Calculated properties

crystal  symmetry  case  functional  remark  result  observed
CoPd₂HfO₆  C2/m, #12  -  r²SCAN+U  -  density 7.98 g/cm³; states at Fermi level 0.10 per eV per atom  -
P4S5  P21  -  hybrid DFT (HSE06)  -  calculated least direct gap 3.23 eV  -
Pd₇In₅  Immm, #71  -  the RPA on formation and cohesion (on r²SCAN's orbitals)  from fcc In  formation energy by the RPA -0.59 eV per atom  -
YZn2MoO6  I41/acd  -  DFT (r2SCAN)  -  volume 12.1 Å³/atom  -
BaHfN₂  P4/nmm, #129  -  hybrid DFT (HSE06)  -  calculated least direct gap 2.32 eV  smallest direct gap 2.18 eV (298 K, diffuse reflectance)
LiPbNdIrO6  P21  -  DFT (r2SCAN)  -  formation energy -1.80 eV/atom  -
Ba3Zn3N4  I-43m  -  DFT (r2SCAN)  -  volume 18.3 Å³/atom  -
InNbWN₄  C2, #5  -  DFT (r2SCAN)  -  density 8.49 g/cm³; energy above competing phases 71 meV/atom; cohesive energy 5.70 eV/atom  -
LiZn₂GaSe₄  I4̄2m, #121  (001) slab  r²SCAN+rVV10  -  surface energy 0.68 J/m2  -
ZnNiSb2O5  P-1  -  r²SCAN+U+rVV10  -  volume 14.8 Å³/atom  -
CaNb₂O₄  Pbcm, #57  element: Li  DFT (r2SCAN)  -  capacity on filling it with Li 46 mAh/g  -
Sc₄FePd₃Sb₄  P4̄3m, #215  double counting: fixed, bands: pbesol, kelvin: 600  PBEsol+DMFT at 600 K with a fixed double counting  -  magnetic ions' share of the states at the poorer edge of the gap by DMFT, taken as 0 if there is no gap or a wide band sets it 0.00 %  -
Fe₃Al₂Si  P3̄m1, #164  -  DFT (r2SCAN)  -  volume 11.2 Å³/atom  -
HfZn  Pm3̄m, #221  (210) slab  DFT (r2SCAN)  -  surface energy 2.12 J/m2  -
TbH₃  C2/m, #12  -  DFT (r2SCAN)  -  volume 8.8 Å³/atom  -
LaNbO₃  P2₁, #4  -  r²SCAN+rVV10  -  formation energy -3.29 eV/atom  -